tetragonal Co2NiZn in P4/mmm by PBE -> density of states N(E) averaged over approximately E_F ± 0.2 eV 1.243 states/eV per atom, Fermi velocity averaged over the Fermi surface 2.402 10⁵ m/s, spin polarization around the Fermi energy -71.98 %, maximum local spin moment 1.537 Bohr magnetons
rhombohedral tantalum(IV) telluride (TaTe2) in R3m by r2SCAN+rVV10 -> density of states N(E) averaged over approximately E_F ± 0.2 eV 0.858 states/eV per atom, Fermi velocity averaged over the Fermi surface 2.721 10⁵ m/s
orthorhombic Al5Ti3 in Pmmm by SCAN -> density of states N(E) averaged over approximately E_F ± 0.2 eV 0.531 states/eV per atom
cubic nickel (Ni) in Fm-3m by AM05 -> density of states N(E) averaged over approximately E_F ± 0.2 eV 1.690 states/eV per atom, Fermi velocity averaged over the Fermi surface 2.812 10⁵ m/s, spin polarization around the Fermi energy -79.57 %, G_Hill 108.2 GPa, Hill-averaged Young's modulus 279.9 GPa, elastic modulus C11 315.6 GPa; vs experiment: shear modulus 75.8 GPa (293 K), Young's modulus 199.5 GPa (293 K, unmagnetised, soft), C11 250.8 GPa (10 MHz pulse-echo)
orthorhombic Al5Cu2IrRu in Pmm2 by PBEsol -> density of states N(E) averaged over approximately E_F ± 0.2 eV 0.662 states/eV per atom, spin polarization around the Fermi energy -19.31 %, maximum local spin moment 0.531 Bohr magnetons
tetragonal Cd2LaN4Ta in I-4m2, P = 12 GPa by PBE -> density of states N(E) averaged over approximately E_F ± 0.2 eV 0.061 states/eV per atom
monoclinic FeMn2Ni in P2/m, +0.8% (001) biaxial strain by PBE (remark: doubtful) -> density of states N(E) averaged over approximately E_F ± 0.2 eV 1.004 states/eV per atom, Fermi velocity averaged over the Fermi surface 2.680 10⁵ m/s, spin polarization around the Fermi energy 17.95 %, maximum local spin moment 2.241 Bohr magnetons, total energy per atom referenced to zero strain 1.604 meV atom⁻¹, mean biaxial stress (tension positive) 2.942 GPa
cubic Cu3Fe in Fm-3m, in the Ni3Fe lattice by r2SCAN -> density of states N(E) averaged over approximately E_F ± 0.2 eV 0.471 states/eV per atom, Fermi velocity averaged over the Fermi surface 5.352 10⁵ m/s, spin polarization around the Fermi energy -43.20 %, maximum local spin moment 2.986 Bohr magnetons